Calculations on 4H-silicon carbide (space group P63mc, hexagonal) (ε_biax = +2.4% in the (0001) plane) with GW (G₀W₀@PBE) yield a theoretical Eg of 2.92 eV. Experimentally, unstrained SiC (4H polytype, P63mc) has a band gap of 3.26 eV.
Calculations on LaYAl2O6 (space group R32) with DFT (PBEsol) (remark: without LO-TO splitting) yield a maximum zone-center phonon frequency (no LO-TO splitting) of 755 1/cm.
Calculations on CaPbTi2O6 (space group P4/mmm, tetragonal) (external pressure of 2 GPa) with DFT-LDA yield a cell volume per atom of 11.3 Å³/atom.
Calculations on In5P4As (space group I-4, tetragonal) with PET-OMat-S+D3(BJ) (machine-learned potential) yield a lowest zone-centre optic mode frequency (negative when imaginary) of 66.65 1/cm.
Calculations on CoCu2 (space group I4/mmm) with PET-OMat-S (machine-learned potential) yield a lowest zone-centre optic mode frequency (negative when imaginary) of 146.1 1/cm.
With DFT (PBEsol), we obtain for InGaP2 (space group P3m1) (+1.5% shear strain between [11-20] and [1-100]) a mean nearest-neighbor separation of 2.403 Å, a smallest first-neighbour distance of phosphorus of 2.356 Å and a longest P bond length in the first coordination shell of 2.544 Å.
Calculations on Y4PSe3 (space group Pm-3m, cubic) with DFT-LDA yield an E_form of -1.91 eV per atom.
Calculations on ThCu2Sn2 (space group P4/nmm, tetragonal) (ε_biax = +1% in the (001) plane) with r2SCAN meta-GGA (remark: doubtful) yield a smallest first-neighbour distance of thorium of 3.338 Å.
Calculations on wurtzite AlAs (space group P63mc) with CHGNet 0.3.0 (machine-learned potential) yield a lowest zone-centre optic mode frequency (negative when imaginary) of 53.01 1/cm.
With EAM (force field), we obtain for L11 PtPd (space group R-3m, rhombohedral) (ε_biax = -1% in the (0001) plane) a cell volume per atom of 14.6 Å³/atom.
Calculations on TlInClBr (space group P4mm, tetragonal) (-1% strain applied along the [001] axis) with DFT-LDA (remark: doubtful) yield a hole effective mass (harmonic mean over directions) of 0.213 m₀.
Calculations on La438 (space group I4/mmm, tetragonal) (ε_biax = -1% in the (001) plane) with DFT (PBE) yield a cell volume per atom of 13.6 Å³/atom. In the lab, unstrained La4Ni3O8 (I4/mmm) shows a volume of 13.72 Å³/atom (diffraction).